formula & symmetry & method & result & observed \\
\hline
Ti$_4$MgSe$_8$ & C2/m & r2SCAN & stiffness coefficient c$_{46}$ -2.9 GPa & - \\
Sr2RhGe & R3m & r2SCAN+rVV10 & EFG tensor eigenvalue V$_{zz}$ for Rh 8.50 ×10²¹ V/m²; electric field gradient asymmetry η at the rhodium nucleus 0.00; EFG tensor eigenvalue V$_{zz}$ for Ge 11.0 ×10²¹ V/m²; electric field gradient asymmetry η at the germanium nucleus 0.00; size of the Ge NMR quadrupolar coupling C$_Q$ 52.1 MHz; highest zero-field quadrupole resonance frequency of the Ge nuclei 8.69 MHz & - \\
Zr$_4$HfN$_5$ & I4/m & r2SCAN & avg. Bader charge (Hf) 2.12 e; avg. Bader charge (Zr) 1.96 e; avg. Bader charge (N) -1.99 e & - \\
Al2 Mn1 Ni1 Pd2 Ti2 & #115 & r2SCAN & reflectivity at 450 nm 54 %; reflectivity at 550 nm 53 %; reflectivity at 633 nm 52 %; reflectivity at 650 nm 51 % & - \\
InY$_2$CsSe$_4$ & P$\bar{6}$m2 & r2SCAN+rVV10 & valence-band separation E$_{v1}$ − E$_{v2}$ 0.81 eV & - \\
C$_{22}$H$_{18}$Cl$_4$O$_4$ & C2/m & r2SCAN+rVV10 & conduction-band effective mass along b 0.31 m_e; a-axis electron effective mass 5.7 m_e & - \\
Mn$_3$GeI$_8$ & R$\bar{3}$m & r2SCAN+U+rVV10 & electron density-of-states effective mass 1.0 m_e; N$_c$ at room temperature 2.6e+19 per cm³; separation between the lowest conduction band and the next one of the same spin 0.04 eV; hole effective mass m$_p$* 1.8 m_e; m*$_{DOS}$,h 4.8 m_e; effective density of states in the valence band at room temperature 2.6e+20 per cm³ & - \\
CrMn$_2$O$_6$ & P$\bar{3}$1m & r2SCAN+U & magnetic moment per atom 0.22 μB/atom & - \\
Na$_2$CaVO$_9$P$_2$ & Pnma & r2SCAN+U & atomic volume 11.6 Å3/atom & volume = 11.56 Å³/atom (diffraction) \\
Y$_5$Se & Cm & r2SCAN & density of states at the Fermi level 0.64 per eV per atom & - \\
IrZr$_6$Se$_2$ & P$\bar{6}$2m & r2SCAN & plasma frequency ω$_p$ 3.23 eV; square root of the mean-square Fermi velocity 3.90 ×10⁵ m/s; electrical resistivity times electron MFP 19.4 ×10⁻¹⁶ Ω m²; minimum plasma energy ħω_p 1.91 eV; maximum plasma energy ħω_p 4.90 eV; ρ × λ (best axis) 8.64 ×10⁻¹⁶ Ω m² & - \\
Cu$_6$BaGe$_2$S$_8$ & Pbcm & r2SCAN & avg. Bader charge (Ba) 1.50 e; avg. Bader charge (Cu) 0.50 e; avg. Bader charge (Ge) 1.35 e; avg. Bader charge (S) -0.90 e & - \\